{"formula": "Cs2AgAuI3Cl3", "sg": "Amm2", "case": "Amm2 order with 33% unlike pairs", "xc": "DFT (r2SCAN)", "calculated bandgap energy [eV]": 0.00}
{"formula": "germanium phosphide (GeP)", "case": "2D sheet, +1.2% in-plane biaxial strain", "xc": "HSE06@PBE", "calculated bandgap energy [eV]": 2.30}
{"formula": "GeSi3O8", "sg": "C2, No. 5", "xc": "DFT (r2SCAN)", "calculated bandgap energy [eV]": 5.51}
{"formula": "MgAl2SnO6", "sg": "P-3m1, No. 164", "case": "(0001) plane strained biaxially by -3%", "xc": "r²SCAN+D3(BJ)", "calculated bandgap energy [eV]": 0.65}
{"formula": "beta′-AgZn", "sg": "Pm-3m, No. 221", "xc": "optB88-vdW", "calculated bandgap energy [eV]": 0.00, "observed": "AgZn (phase not stated): band gap = 0 eV (metallic, no gap)"}
{"formula": "bismuth bromide (BiBr3)", "case": "2D sheet", "xc": "HSE06@PBE", "calculated bandgap energy [eV]": 3.81}
{"formula": "In2GaAl3N6", "sg": "Cm, No. 8", "case": "-0.8% uniaxial strain parallel to [010]", "xc": "DFT (PBEsol)", "calculated bandgap energy [eV]": 1.46}
{"formula": "fluorite-type barium chloride", "xc": "hybrid DFT (HSE06)", "calculated bandgap energy [eV]": 6.86}
{"formula": "Hg3Zn3SeTe5", "sg": "P3m1, No. 156", "xc": "MS2", "calculated bandgap energy [eV]": 0.00}
{"formula": "SnPt2S2Te3Se", "case": "2D sheet, ε = +2.4% along the shortest lattice translation, zero transverse strain", "xc": "vdW-DF-cx", "calculated bandgap energy [eV]": 1.20}
{"formula": "SnGeO4", "sg": "P-421m, No. 113", "xc": "HSEsol", "calculated bandgap energy [eV]": 2.81}
{"formula": "InAlAs2", "sg": "R3m, No. 160", "case": "at p = 8 GPa", "xc": "HSE06@PBE", "calculated bandgap energy [eV]": 1.61}
{"formula": "sodium hexafluoroindate (Na3InF6)", "sg": "Fm-3m, No. 225", "case": "at p = 5 GPa", "xc": "DFT (PBEsol)", "calculated bandgap energy [eV]": 5.01}
{"formula": "GaAl3O6", "sg": "R-3, No. 148", "case": "(0001) plane strained biaxially by +2%", "xc": "GW (G₀W₀@PBE)", "calculated bandgap energy [eV]": 6.76, "observed": "GaAl3O6 (alloy, R-3c): band gap = 7.88 eV (film, XPS energy-loss onset)"}
{"formula": "W2MoCrC4", "sg": "Pmm2, No. 25", "case": "ordered Pmm2 structure with 67% unlike-atom pairs", "xc": "WC", "calculated bandgap energy [eV]": 0.00}
{"formula": "Nb3AsP2", "sg": "C2, No. 5", "case": "(100) plane strained biaxially by +2.4%", "xc": "DFT (PBEsol)", "calculated bandgap energy [eV]": 0.00}
{"formula": "Sc2GaAlO6", "sg": "P-6m2, No. 187", "case": "-3.6% biaxial (11-20) strain at constant perpendicular cell length", "xc": "DFT (PBEsol)", "calculated bandgap energy [eV]": 3.69}
{"formula": "LiSrP", "sg": "P-62m, No. 189", "case": "fixed LiBaP cell", "xc": "GW (G₀W₀@PBE)", "calculated bandgap energy [eV]": 2.19}
{"formula": "Sn2I3Br3", "sg": "Pm, No. 6", "xc": "PBE+D3(BJ)", "calculated bandgap energy [eV]": 0.00}
{"formula": "Al3PAsSb", "sg": "P3m1, No. 156", "xc": "MS2", "calculated bandgap energy [eV]": 0.82}
{"formula": "SnMoS3Se", "sg": "P3m1, No. 156", "case": "at p = 6 GPa", "xc": "optB88-vdW", "calculated bandgap energy [eV]": 0.00}
{"formula": "RhPt", "sg": "R-3m, No. 166", "case": "+1.2% shear, axes [1-100] and [11-20]", "xc": "DFT (PBEsol)", "calculated bandgap energy [eV]": 0.00}
{"formula": "Ru11Rh", "sg": "Amm2, No. 38", "case": "(010) plane strained biaxially by +2.4%", "xc": "DFT (PBEsol)", "calculated bandgap energy [eV]": 0.00}
{"formula": "Li3Fe3PdO8", "sg": "R-3m, No. 166", "case": "(0001) plane strained biaxially by -1.6%", "xc": "AM05+U", "calculated bandgap energy [eV]": 1.26}
{"formula": "Sr2SnTiO6", "sg": "I4/m, No. 87", "xc": "DFT (PBE)", "calculated bandgap energy [eV]": 2.90}
{"formula": "InAlO3", "sg": "R32", "xc": "HSE06@PBE", "calculated bandgap energy [eV]": 4.16}
{"formula": "Ruddlesden-Popper strontium orthostannate", "sg": "I4/mmm, No. 139", "xc": "DFT (PBE)", "calculated bandgap energy [eV]": 2.56, "observed": "Sr2SnO4 (Cmce): optical gap = 4.6 eV (roughly, at an unstated temperature, by optical absorption)"}
{"formula": "perovskite rubidium manganese fluoride", "sg": "Pm-3m, No. 221", "xc": "DFT (PBEsol)", "calculated bandgap energy [eV]": 2.64}
{"formula": "Na2BiSbO6", "sg": "R3, No. 146", "xc": "PBE+D3(BJ)", "calculated bandgap energy [eV]": 1.46}
{"formula": "K3Br2I", "sg": "I4/mmm, No. 139", "xc": "HSE06@PBE", "calculated bandgap energy [eV]": 5.01}
{"formula": "TaMo3S6Se2", "sg": "Pm, No. 6", "case": "(001) plane strained biaxially by -2%", "xc": "PBE+D3(BJ)", "calculated bandgap energy [eV]": 0.00}
{"formula": "NbMnCoAl", "sg": "F-43m, No. 216", "case": "(001) plane strained biaxially by -1.5%", "xc": "PBEsol0", "remark": "doubtful: the step to a band edge, which was taken from another method's bands, may not hold here", "calculated bandgap energy [eV]": 1.75}